CaCu2O3 [C2/c]; r2SCANh; volume 11.4 Å³ per atom
CaCoCrVSe6 [P312]; r²SCAN; volume 22.1 Å³ per atom
Cu2MnWTe5 [P3]; r2SCAN+rVV10; volume 25.4 Å³ per atom
ordered Bi2Te0.5S2.5 [Pmc21]; r2SCAN+rVV10; volume 28.0 Å³ per atom
BiB2Se6 [P1]; r2SCAN+rVV10; volume 27.4 Å³ per atom
L12 VPt3; r²SCAN; volume 14.8 Å³ per atom [expt.: volume 14.59 Å³/atom (diffraction)]
MoSe3 [P2]; r2SCAN+rVV10; volume 24.0 Å³ per atom
LaBiO2 [C2/m]; r2SCAN+rVV10; volume 20.4 Å³ per atom
BaTa5Ni3 [C2/m]; r²SCAN; volume 21.5 Å³ per atom
Sr2GeO3 [P3]; r²SCAN; volume 16.6 Å³ per atom
BiGaO3 [Pmc21]; r²SCAN; volume 13.0 Å³ per atom
MgNi4S5 [I4/mmm]; r2SCAN+rVV10; volume 14.6 Å³ per atom
Ta4N [P21/c]; r²SCAN; volume 15.6 Å³ per atom
WCuSi [P4/nmm]; r²SCAN; volume 13.3 Å³ per atom
LiBa4GaSb4 [Pban]; r2SCAN+rVV10; volume 36.0 Å³ per atom
CsAu [F-43m]; r²SCAN; volume 67.1 Å³ per atom [expt.: CsAu (Pm-3m): volume 38.60 Å³/atom (293 K, diffraction)]
CoTi2Te5 [P-3m1]; r2SCAN+rVV10; volume 25.6 Å³ per atom
Al2SnO5 [P-3m1]; r2SCAN+rVV10; volume 12.2 Å³ per atom
Y2Mn2Te5 [P-4m2]; r2SCAN+rVV10; volume 33.2 Å³ per atom
HoNiPb5 [P2/m]; r²SCAN; volume 27.5 Å³ per atom
Ba2AgAu6 [Cmcm]; r²SCAN; volume 22.9 Å³ per atom
CoAl2Se4 [Pna21]; r2SCAN+rVV10; volume 23.5 Å³ per atom
ScMoO3 [P-1]; r²SCAN; volume 11.6 Å³ per atom
Ag2InGe [P21/m]; r²SCAN; volume 20.4 Å³ per atom
Ge2C [P42/ncm]; r²SCAN; volume 15.8 Å³ per atom
LiCu5Al6Te12 [C2]; r²SCAN; volume 27.7 Å³ per atom
CsHgF2 [I-4m2]; r²SCAN; volume 27.1 Å³ per atom
Sc2SnO5 [P21/c]; r2SCAN+rVV10; volume 11.2 Å³ per atom
HfFeGe [P-62m]; r²SCAN; volume 15.6 Å³ per atom
Y2Si2B [Amm2]; r²SCAN; volume 17.7 Å³ per atom
RbMnGa3 [Pm-3m]; r²SCAN; volume 22.1 Å³ per atom
PbNiO3 [R3c]; r2SCAN+U; volume 11.8 Å³ per atom